When NaIrS2 (space group R-3m) is calculated with LC-ωPBE, the calculated minimum vertical band gap is 7.597 eV.
We ran PBEsol on ZrTiV4 (space group F-43m) and found that its calculated band gap Eg is 0.00 eV.
When NbW2Pt3 (space group P4/mmm) is calculated with r2SCAN, the ρph(300 K) in the ab plane is 18.57 μΩ·cm, the e-ph resistivity at 300 K (I ∥ c) is 30.40 μΩ·cm, the electron-phonon interaction constant lambda is 0.712 and the electron mean free path at 300 K is 5.909 nm.
When Li2Mg2InGaO6 (space group C2) is calculated with MACE-MPA-0 (machine-learned potential), the formation enthalpy is -2.24 eV per atom.
We ran PBEsol on LiRuF6 (space group P312) (+2% (11-20) biaxial strain) and found that its lowest zone-center optical phonon frequency (negative if imaginary) is 107.7 cm⁻¹.
When Sr2La2O2S3 (space group C2/m) is calculated with LDA, the formation enthalpy is -2.76 eV per atom.
We ran LDA on SnGe (space group P-6m2) (+1.5% [0001] uniaxial strain, lateral dimensions fixed) and found that its average DOS within approximately ±0.2 eV of the Fermi level is 0.042 states/eV per atom, its strain energy is 2.432 meV per atom and its uniaxial stress (tension positive) is 1.876 GPa.
We ran r2SCAN on LiHf2N3 (space group P-3m1) and found that its hole conductivity effective mass (directional harmonic mean) is 0.770 m_e.
We ran HSE06 on KBeSb (space group P-6m2) and found that its calculated band gap Eg is 1.30 eV.
We ran PET-OMat-S (machine-learned potential) on Sn2GeSi (space group C2) (+2.4% [100] uniaxial strain, lateral dimensions fixed) and found that its lowest zone-center optical phonon frequency (negative if imaginary) is 56.27 cm⁻¹.
When CsKLa2O4 (space group P-6m2) is calculated with PET-OMat-S+D3(BJ) (machine-learned potential) (remark: without LO-TO splitting), the ω_max(Γ) is 430 cm⁻¹.
We ran HSE06 on YTlSTe (space group R3m) and found that its calculated minimum vertical band gap is 3.030 eV, its hole conductivity effective mass (directional harmonic mean) is 0.329 m_e, its GH is 14.51 GPa, its VRH-averaged elastic modulus E is 37.12 GPa, its single-crystal elastic constant C11 is 64.56 GPa and its single-crystal elastic constant C12 is 20.28 GPa.
When AgSc4AlSe8 (space group P-42m) is calculated with CAM-B3LYP, the calculated band gap Eg is 5.35 eV.
When Zn2SeSF2 (space group P1) is calculated with r²SCAN+D3(BJ), the calculated band gap Eg is 2.22 eV.
We ran LDA on TiCr5Se6 (space group P-31m) (remark: doubtful) and found that its average DOS within approximately ±0.4 eV of the Fermi level is 0.868 states/eV per atom, its degree of spin polarisation around EF is 8.11 % and its maximum spin magnetic moment on a single atom is 3.039 μ_B.
When WGe2 (space group I4/mmm) (uniaxial strain ε = -0.75% along [100]) is calculated with HSE06, the calculated band gap Eg is 0.00 eV.
When SrAg2 (space group C2/m) is calculated with HSE06, the average volume per atom is 26.5 Å³/atom. When SrAg2 (Imma) is measured, the volume is 25.57 Å³/atom (diffraction).
When YPt2Au3 (space group Imm2) is calculated with MACE-MPA-0 (machine-learned potential) (remark: without LO-TO splitting), the ω_max(Γ) is 217 cm⁻¹.
When Ti2Mo2S5Se3 (space group P3m1) is calculated with r²SCAN+D3(BJ), the average DOS within approximately ±0.4 eV of the Fermi level is 0.249 states/eV per atom.
When 4H-SnS2 (space group P6_3mc) (+5.4% [0001]/[1-100] shear strain) is calculated with HSE06+D3 (remark: doubtful: the result may have an error that comes from the set-up or the analysis), the lowest zone-center optical phonon frequency (negative if imaginary) is 11.19 cm⁻¹.
We ran BEEF-vdW on CuIn2AsSe2 (space group I-4m2) ((001) plane strained biaxially by +3%, remaining dimensions unchanged) and found that its strain energy is 14.59 meV per atom and its average in-plane stress (tensile positive) is 2.697 GPa.
We ran r²SCAN-L on ZrNbRuC (space group P6_3mc) and found that its average volume per atom is 14.7 Å³/atom.
We ran SG4 on Zn5S2Se2Te (space group R3m) (+1.5% (10-10) biaxial strain) and found that its strain energy is 3.200 meV per atom and its average in-plane stress (tensile positive) is 1.670 GPa.
When WRuN2 (space group P3m1) is calculated with r2SCAN (remark: doubtful: it relaxed to a cell whose proportions differ from the given one's by over 8%), the resistivity–mean free path product in the basal plane is 14.10 10⁻¹⁶ Ω m² and the product of resistivity and electron mean free path along the c direction is 28.91 10⁻¹⁶ Ω m².